First-principles data

At the MS0 level, Sc₂TiIn in P4/mmm shows a mean atomic volume of 22 Å^3/atom.
According to HSE06+D3, CH8AsN3O4 in P21/c has a mean atomic volume of 9 Å^3/atom. Experiment gives CH8AsN3O4 (P21/c) a volume of 9.58 Å³/atom (295 K, diffraction).
At the BEEF-vdW level, CoGaGe in Pnma (-2.25% isotropic strain within the (001) plane) shows a mean atomic volume of 15 Å^3/atom.
At the r2SCAN meta-GGA level, magnesium orthotitanate (Mg₂TiO₄) in Imma shows a mean atomic volume of 11 Å^3/atom.
At the r2SCAN meta-GGA level, VO in F-43m (remark: not the ground state) shows a mean atomic volume of 12 Å^3/atom. As measured, VO (Fm-3m) has a volume of 8.74 Å³/atom (diffraction).
According to MS-PBEl, Ba₂TaSnO₆ in P4/mmm has a mean atomic volume of 15 Å^3/atom.
According to r2SCAN meta-GGA, Hf9Ni11 in I4/m has a mean atomic volume of 15 Å^3/atom.
At the r2SCAN+rVV10 level, tin ditelluride (SnTe₂) in P6̄m2 shows a mean atomic volume of 31 Å^3/atom.
According to r2SCAN+rVV10, TiMoReTe6 in P3m1 has a mean atomic volume of 26 Å^3/atom.
According to MS-B86bl, Ba₂IrO₄ in I4/mmm (+1% isotropic strain within the (001) plane) has a mean atomic volume of 16 Å^3/atom.
At the r2SCAN+D3(BJ) level, mercurous fluoride (HgF) in I4/mmm shows a mean atomic volume of 18 Å^3/atom. Experiment gives it a volume of 18.25 Å³/atom (diffraction).
At the AM05 level, Hg2SnGeP4 in I-4 shows a mean atomic volume of 24 Å^3/atom.
According to MACE-MPA-0 (machine-learned potential), Ba₄IrSe₆ in R3̄c has a mean atomic volume of 32 Å^3/atom.
At the r2SCAN meta-GGA level, Hf₃ZrPd₄Ge₄ in Pm (+1% isotropic strain within the (001) plane) shows a mean atomic volume of 17 Å^3/atom.
At the r2SCAN meta-GGA level, CaPdO₃ in P6₃/mmc (P = 8 GPa) shows a mean atomic volume of 12 Å^3/atom.
At the r2SCAN meta-GGA level, Zn2CuGaSe4 in Fmm2 shows a mean atomic volume of 22 Å^3/atom.
According to SevenNet-0 (machine-learned potential), Cr₇Sn in I4/mmm (remark: doubtful: it relaxed to a cell whose proportions differ from the given one's by over 8%) has a mean atomic volume of 13 Å^3/atom.
At the r2SCAN meta-GGA level, Fr2NiF6 in Fm-3m shows a mean atomic volume of 21 Å^3/atom.
At the r2SCAN+D3(BJ) level, C₁₀H₄N₂S₂ in P2₁/c (+3% isotropic strain within the (010) plane) shows a mean atomic volume of 13 Å^3/atom. Experiment gives unstrained C10H4N2S2 (P21/c) a volume of 12.86 Å³/atom (293 K, diffraction).
At the DFT (PBEsol) level, Fe₃Co in Cmmm shows a mean atomic volume of 11 Å^3/atom.
At the DFT (PBEsol) level, TaNb₂Co₈Al in R3m shows a mean atomic volume of 12 Å^3/atom.
At the rev-vdW-DF2 level, Ga₂Bi₂Se₅ in P3̄m1 shows a mean atomic volume of 25 Å^3/atom.
At the r2SCAN meta-GGA level, CoNiGeSi in Pm (-1% biaxial strain in the (001) plane) shows a mean atomic volume of 12 Å^3/atom.
At the AM05 level, fcc tin (remark: doubtful: the k-mesh, or the interpolation on it, may be too coarse) shows a mean atomic volume of 26 Å^3/atom. Experimentally, Sn (I41/amd) has a volume of 27.06 Å³/atom (298 K, diffraction).
At the HSE06 hybrid DFT level, molybdenum digermanide (MoGe₂) in P6₂22 shows a mean atomic volume of 15 Å^3/atom. Measurements on MoGe2 (Pnma) find a volume of 15.65 Å³/atom (diffraction).
According to DFT-LDA, Hf₂CTe in P6₃/mmc has a mean atomic volume of 17 Å^3/atom.
At the r2SCAN+D3(BJ) level, ordered HfS₀.₅Se₁.₅ in P3m1 (-1% isotropic strain within the (0001) plane) shows a mean atomic volume of 24 Å^3/atom.
At the r2SCAN meta-GGA level, In2Ga5PSb6 in R3m (at 0.5 GPa) shows a mean atomic volume of 29 Å^3/atom.
According to rev-vdW-DF2, EuGe₂P₂ in R3̄m has a mean atomic volume of 21 Å^3/atom.
According to N12, MgCuGaTe₃ in Cm has a mean atomic volume of 29 Å^3/atom.
At the DFT (PBEsol) level, ordered Hg₀.₅Cd₀.₅Te in R3m shows a mean atomic volume of 34 Å^3/atom.
According to HSE06 hybrid DFT, Ga3Al5PAs7 in Pm (-1.6% uniaxial strain along [001]) has a mean atomic volume of 22 Å^3/atom.